Computed values

compound, space group, observed, functional, mean atomic volume [Å3/atom]
half-Heusler lanthanum platinum bismuthide, -, -, r2SCAN, 27.8
hexagonal diiron arsenide, #189, Fe2As (P4/nmm): volume 13.10 Å³/atom (diffraction), PET-OMat-S (machine-learned potential), 12.5
monoclinic ScInAlGaO6, #8, -, SevenNet-l3i5 (machine-learned potential), 12.2
tetragonal Ca4OF6, #137, -, LDA, 13.9
rhombohedral mercury zinc sulfide HgZnS2, #160, -, PBEsol, 22.2
wurtzite cadmium telluride, #186, CdTe (F-43m): volume 34.01 Å³/atom (diffraction), PBE, 36.3
hexagonal tantalum vanadium tungsten carbide TaV4WC6, #174, -, PBEsol, 9.7
zinc rhodium oxide spinel, -, volume 11.12 Å³/atom (diffraction), SevenNet-l3i5 (machine-learned potential), 11.6